DFT results

At the DFT (r2SCAN) level, In$_{6}$Mg$_{6}$La (Immm, No. 71) shows a V/N of 24.1 A^3/atom.
At the DFT (r2SCAN) level, Ir$_{6}$HfSi$_{4}$ (P$\bar{6}$m2, No. 187) shows a V/N of 14.4 A^3/atom.
According to DFT (r2SCAN), Sr$_{5}$Si$_{2}$N$_{6}$ (C2/m, No. 12) has a V/N of 16.5 A^3/atom.
At the DFT (r2SCAN) level, ZnBaAs$_{2}$O$_{7}$ (P2$_{1}$/c, No. 14) shows a V/N of 14.7 A^3/atom. Measurements on it find a volume of 14.57 Å³/atom (293 K, diffraction).
At the DFT (r2SCAN) level, OsZnSr$_{2}$O$_{6}$ double perovskite shows a V/N of 12.3 A^3/atom.
At the DFT (r2SCAN) level, AgCuS (Fddd) shows a V/N of 18.8 A^3/atom. Experimentally, AgCuS (Pmc21) has a volume of 17.63 Å³/atom (120 K, diffraction).
At the DFT (r2SCAN) level, In$_{3}$Co$_{2}$Ba (Cmcm, No. 63) shows a V/N of 22.8 A^3/atom.
At the r2SCAN+rVV10 level, Bi$_{8}$Ag$_{3}$Ca$_{4}$ (P$\bar{4}$m2, No. 115) shows a V/N of 27.9 A^3/atom.
According to DFT (r2SCAN), Y5In (P4/mmm) has a V/N of 31.1 A^3/atom.
According to r2SCAN+rVV10, C$_{4}$H$_{4}$O$_{4}$ (Pc, No. 7) has a V/N of 8.9 A^3/atom. When it is measured, the volume is 9.67 Å³/atom (180 K, diffraction).
At the DFT (r2SCAN) level, thortveitite-type Mg$_{2}$As$_{2}$O$_{7}$ shows a V/N of 11.8 A^3/atom. Measurements on it find a volume of 11.77 Å³/atom (diffraction).
According to DFT (r2SCAN), Au3GaBi2 (Imm2) has a V/N of 22.3 A^3/atom.
At the DFT (r2SCAN) level, CeRuSnH2 (P63/mmc) shows a V/N of 15.3 A^3/atom.
According to r2SCAN+rVV10, C6H2Br2N2O (P212121) has a V/N of 13.7 A^3/atom. When it is measured, the volume is 13.87 Å³/atom (200 K, diffraction).
According to DFT (r2SCAN), filled skutterudite Ir$_{4}$BaAs$_{12}$ has a V/N of 19.0 A^3/atom.
At the r2SCAN+rVV10 level, C4H8MoNO3S2 (P21) shows a V/N of 11.4 A^3/atom.
According to DFT (r2SCAN), Sn$_{2}$Ga$_{3}$FeY$_{3}$ (P$\bar{6}$2m, No. 189) has a V/N of 21.7 A^3/atom.
At the DFT (r2SCAN) level, Zn$_{8}$Pt$_{4}$Y (I4/mmm, No. 139) shows a V/N of 15.8 A^3/atom.
At the DFT (r2SCAN) level, CaCe2Se2F4 (I4/mmm) shows a V/N of 17.9 A^3/atom.
At the DFT (r2SCAN) level, Fe$_{3}$Nb$_{4}$Si$_{5}$ (Amm2, No. 38) shows a V/N of 13.3 A^3/atom.
At the DFT (r2SCAN) level, Al$_{4}$AuRh$_{3}$ (P4/mmm, No. 123) shows a V/N of 13.9 A^3/atom.
According to r2SCAN+rVV10, BiHSe$_{2}$O$_{6}$ (Cmc2$_{1}$, No. 36) has a V/N of 16.4 A^3/atom.
According to r2SCAN+rVV10, Cu$_{2}$Ba$_{3}$Rb$_{2}$Sb$_{2}$S$_{10}$ (C2/m, No. 12) has a V/N of 25.5 A^3/atom.
At the DFT (r2SCAN) level, ZnPtMg$_{3}$ (Pmmn, No. 59) shows a V/N of 18.4 A^3/atom.
According to r2SCAN+rVV10, ZrCaI$_{6}$ (C2/c, No. 15) has a V/N of 41.0 A^3/atom.
According to r2SCAN+rVV10, Bi$_{4}$RbS$_{6}$ (Cmcm, No. 63) has a V/N of 26.9 A^3/atom.
At the DFT (r2SCAN) level, Mn$_{3}$Zr (P1, No. 1) shows a V/N of 16.0 A^3/atom.
According to r2SCAN+U, CuMnNp2O8 (P-1) has a V/N of 12.4 A^3/atom.
At the r2SCAN+rVV10 level, Zn$_{2}$CaNa$_{2}$Se$_{4}$ (C2/m, No. 12) shows a V/N of 24.1 A^3/atom.
According to r2SCAN+rVV10, C6H18Cl2O6P2Pd (Cc) has a V/N of 10.2 A^3/atom. As measured, it has a volume of 10.82 Å³/atom (125 K, diffraction).
According to DFT (r2SCAN), Sn$_{2}$AgPd$_{2}$ (P$\bar{3}$m1, No. 164) has a V/N of 19.7 A^3/atom.
At the DFT (r2SCAN) level, SnRh$_{2}$P (Pmmn, No. 59) shows a V/N of 16.4 A^3/atom.